Simulation summary

We ran optB86b-vdW on orthorhombic In2IBr (space group Pmma) and found that its V/N is 34.2 Å3/atom.
We ran DFT-r2SCAN on cubic NaCdSb (space group F-43m) and found that its formation energy per atom is -0.41 eV/atom.
We ran G0W0 from r2SCAN on CsLi2Cl3 (space group I4/mmm) (start: r²SCAN) and found that its minimum direct band gap Eg (G0W0 on r2SCAN) is 8.88 eV and its r2SCAN-based G0W0 direct–fundamental gap difference is 0.26 eV.
When the (111) monoclinic LiAlS4 surface (space group P21/c) is calculated with RPBE, the ΔE_O (RPBE) is 0.95 eV.
When rhombohedral NaSnP (space group R3m) is calculated with DFT-r2SCAN, the formation energy per atom is -0.37 eV/atom.
We ran DFT-PBEsol on tetragonal BaAl4 (space group I4/mmm) and found that its V/N is 22.9 Å3/atom.
We ran DFT-r2SCAN on hexagonal LiCaSb (space group P63mc) and found that its high-frequency dielectric constant is 9.36, its lowest zone-centre optical mode frequency is 33 cm-1, its highest Γ-point phonon frequency including LO–TO splitting is 409 cm-1 and its mean infrared-active phonon frequency is 34 cm-1.
When Bi2Se3 (space group C2/m) is calculated with DFT-r2SCAN, the V/N is 32.0 Å3/atom. As measured, Bi2Se3 (R-3m) has a volume of 28.38 Å³/atom (diffraction).
We ran PBEsol, of the electrons alone, at long wavelengths on monoclinic Li2MgGeO4 (space group C2/m) and found that its index of refraction (n) is 1.902 and its birefringence is 0.062.
We ran DFT-r2SCAN on orthorhombic Er3GaS6 (space group Cmc21) (remark: 4f levels left out) and found that its calculated bandgap is 2.50 eV. In the lab, it shows a band gap of 3.08 eV (powder, optical absorption edge).
When orthorhombic TaGe (space group Pnma) is calculated with r2SCAN+rVV10, the ρ is 12.81 g/cm³, the atomization energy per atom is 6.30 eV/atom and the D(EF) is 0.65 per eV per atom.
When monoclinic TlCrSn2Se6 (space group C2/m) is calculated with r2SCAN+rVV10, the V/N is 28.8 Å3/atom.